PtCoRuTa (P4mm)
functional: DFT-PBE
remark: doubtful
largest atomic spin magnetic moment: 0.153 μ_B
ρ0λ along c: 11.74 10⁻¹⁶ Ω m²

CrCl3, sheet, +2% biaxial strain in its plane
functional: DFT-PBEsol
largest atomic spin magnetic moment: 2.651 μ_B
strain energy Es: 4.523 meV per atom
mean normal membrane stress (tension positive): 0.926 N/m

CoFeF4 (Cmmm)
functional: SCAN
largest atomic spin magnetic moment: 3.692 μ_B

SnVSe3S, two-dimensional (2D) nanosheet, in-plane εxx = εyy = +1.6%
functional: RPBE
largest atomic spin magnetic moment: 0.939 μ_B

CoMgO2 (P3m1)
functional: DFT (LDA)
remark: not the ground state
largest atomic spin magnetic moment: 2.377 μ_B

NaMnAs (P4/nmm), +4.5% shear strain between [110] and [001]
functional: DFT-PBE
largest atomic spin magnetic moment: 3.428 μ_B
strain energy Es: 2.897 meV per atom
shear stress component: 1.038 GPa
measured: unstrained NaMnAs (P4/nmm): ordered moment 4.01 μB (for Mn, at 14 K, by neutron diffraction)

ordered Ba0.5Ca0.5VO3 (P-6m2)
functional: DFT-PBE
largest atomic spin magnetic moment: 0.204 μ_B

Li2CrOF4 (Cmcm)
functional: DFT (r2SCAN)
largest atomic spin magnetic moment: 2.220 μ_B

KNaFeF4 (I4mm)
functional: DFT (r2SCAN)
largest atomic spin magnetic moment: 3.355 μ_B

K2Co3SnF12 (R-3m)
functional: DFT (r2SCAN)
largest atomic spin magnetic moment: 2.750 μ_B

FeLiPO4 (Pnma), +1.6% (100) biaxial strain, out-of-plane dimension fixed
functional: DFT-PBE
remark: not the ground state
largest atomic spin magnetic moment: 3.607 μ_B
strain energy Es: 3.110 meV per atom
⟨σ∥⟩ (tension positive): 3.330 GPa
measured: unstrained FeLiPO4 (olivine, orthorhombic, Pnma): ordered moment 4.09 μB (for Fe, quoted from earlier work)

YGdO3 (P3m1)
functional: DFT-PBE
largest atomic spin magnetic moment: 6.769 μ_B